Crystal, Symmetry, Case, experiment, Method, Remark, Result
spinel ZnCr2S4, Fd-3m, -, -, OFR2, -, energy of formation -0.9 eV/atom
KTaO3, Pm-3m, -, "refractive index = 2.14 (single crystal, long-wavelength electronic limit n_inf, extrapolated)", HSEsol, "of the electrons alone, at long wavelengths", refractive index 2.14; birefringence 0.000
Fe2P-type GePt2, -, -, "a = 6.68, c = 3.53 Å (Fe2P type)", AM05, -, lattice constant a 6.744 Å; lattice constant c 3.452 Å
monoclinic lithium carbonate, -, -, "refractive index = 1.43 (monoclinic, at 589 nm, lower of two listed values)", HSEsol, "of the electrons alone, at long wavelengths", refractive index 1.52; birefringence 0.137
spinel FeO4V2, -, -, -, BEEF-vdW, -, energy of formation -2.0 eV/atom
diiron arsenide, "P4/nmm, No. 129", -, bulk modulus = 168.6 GPa (high-pressure synchrotron X-ray diffraction), AM05, -, bulk modulus 175 GPa
PdSn2, I41/acd, -, volume = 21.37 Å³/atom (diffraction), vdW-DF3-opt2, -, volume 22 Å³/atom
tetragonal lanthanum oxychloride, -, -, volume = 19.46 Å³/atom (diffraction), r2SCAN+D4, -, volume 19 Å³/atom
hexagonal terbium indate, "P6_3cm, No. 185", geometry: r2SCAN, -, PBE0, 4f levels left out, calculated least direct gap 4.48 eV
zirconium tetrachloride, "P2/c, No. 13", -, volume = 27.82 Å³/atom (diffraction), PBEsol, -, volume 31 Å³/atom
EuIr2Si2, "I4/mmm, No. 139", -, "a = 4.066, c = 10.022 Å (10 K, synchrotron powder diffraction)", PBE0, -, lattice constant a 4.096 Å; lattice constant c 10.278 Å
strontianite (strontium carbonate), "Pnma, No. 62", -, -, r2SCAN+rVV10, -, calculated band gap 5.1 eV
antifluorite magnesium silicide, -, -, zone-centre TO phonon = 278 cm⁻¹ (infrared absorption maximum), LAK, -, TO phonon at Γ 294 cm⁻¹
zinc blende boron phosphide, -, -, "C44 = 160 GPa (zincblende, 298 K, Brillouin scattering)", rev-vdW-DF2, -, elastic constant C33 340 GPa; elastic constant C44 185 GPa; elastic constant C66 185 GPa
cerium phosphate, "P2_1/c, No. 14", -, "formation enthalpy = -1964 kJ/mol (powder, 298 K, oxide melt solution calorimetry)", r2SCAN0, -, energy of formation -3.4 eV/atom
CdCsInTe3, "C2/c, No. 15", -, "volume = 39.58 Å³/atom (293 K, diffraction)", r2SCANh, -, volume 41 Å³/atom